Simulation summary

* C6H9N3S2 (P21), +3% (001) biaxial strain: DD-r2SCANH calculated band-gap energy 4.36 eV
* BaMgIn3 (I-4m2), +1.5% [100] uniaxial strain, lateral dimensions fixed: HSE06 calculated band-gap energy 0.00 eV
* Sc8BiSbTe6 (Fmm2), uniaxial strain ε = +2% along [010]: HISS calculated band-gap energy 0.00 eV
* CaMn2Bi2 (P-3m1): HSE06 (remark: not the ground state) calculated band-gap energy 0.00 eV
* CdZnS2 (P-4m2), +1.6% biaxial strain in the (110) plane: GW (G0W0 from PBE) calculated band-gap energy 2.25 eV
* Cd3HfSe2Br6 (P21/c): HSE12s calculated band-gap energy 3.31 eV
* SnTiMoSe6 (P3m1): r2SCAN+rVV10 calculated band-gap energy 0.00 eV
* Zr2Te (Cmcm), +3% (010) biaxial strain: PBEsol calculated band-gap energy 0.00 eV
* TiV2Ga3 (Cmmm): r2SCAN+D3(BJ) calculated band-gap energy 0.00 eV
* In2Ga2SSe3 (Pm), -3.6% (001) biaxial strain: vdW-DF-C09 calculated band-gap energy 1.49 eV
* In2AlPAs2 (Pm), keeping the In2GaPAs2 lattice: LDA calculated band-gap energy 0.23 eV
* AsS2 (P63/mmc): MS0 calculated band-gap energy 0.00 eV
* TiRuPtZn (I-4m2), keeping the TiCoPtZn lattice: HSE06 calculated band-gap energy 0.00 eV
* Ba5Sb2OTe (P4/mmm): MN12-SX calculated band-gap energy 1.00 eV
* Fe2Co3PtNi2 (Cmmm): HISS calculated band-gap energy 0.00 eV
* NaCdI3 (R-3), -1% (0001) biaxial strain: HSE06 calculated band-gap energy 3.31 eV
* Ta4IrMg3 (Pmmm): r2SCAN calculated band-gap energy 0.00 eV
* AgHg2AlSe2S2 (P1): B1WC calculated band-gap energy 1.23 eV
* ScGe2SbTe5 (P3m1): LDA calculated band-gap energy 0.44 eV
* indium phosphide, +2.25% [001]/[110] shear strain: r2SCAN calculated band-gap energy 0.96 eV [experiment: unstrained InP (F-43m): band gap = 1.42 eV (Varshni fit to 0 K)]
* PbZn5Se4Te2 (P3m1), keeping the PbCd5Se4Te2 lattice: B3LYP (remark: doubtful: a control may not isolate what it is meant to, or may not be quite as described) calculated band-gap energy 0.64 eV
* PbCdSe2 (P3m1), under an applied pressure of 4 GPa: GLLB-SC calculated band-gap energy 1.59 eV
* Ta5VPt2 (P-4m2), ferromagnetically ordered: r2SCAN calculated band-gap energy 0.00 eV
* Ti10ON (P-1), uniaxial strain ε = +2% along [001]: HSE06 calculated band-gap energy 0.00 eV
* kawazulite (Bi2Te2Se), uniaxial strain ε = -0.75% along [1-100]: HSE06+D3 calculated band-gap energy 0.66 eV [experiment: unstrained Bi2Te2Se (R-3m): band gap = 0.29 eV (maximum of Bi2Te3-Bi2Se3 alloy series, near this composition)]
* Sc3Ag3Te2Se4 (C2/m), +1.12% [001]/[010] shear strain: HSE06 calculated band-gap energy 1.28 eV
* Na2H4ScO4Cl (P4/nmm): mBJ calculated band-gap energy 7.03 eV
* C6H5N3OS (P21), at 6 GPa: revPBE0 calculated band-gap energy 3.98 eV
* PbS (I4/mmm): M06-2X calculated band-gap energy 3.19 eV [experiment: PbS (phase not stated): band gap = 0.41 eV (bulk value)]
* La2Cu2O5 (Pbam), -0.8% biaxial strain in the (100) plane: PBEsol+DMFT calculated band-gap energy 0.94 eV
* In2Ga2PSb3 (P3m1), -0.8% (0001) biaxial strain: r2SCAN+rVV10 calculated band-gap energy 0.00 eV
* Sc5SeS4 (Immm), uniaxial strain ε = -0.5% along [100]: HSE06 calculated band-gap energy 0.00 eV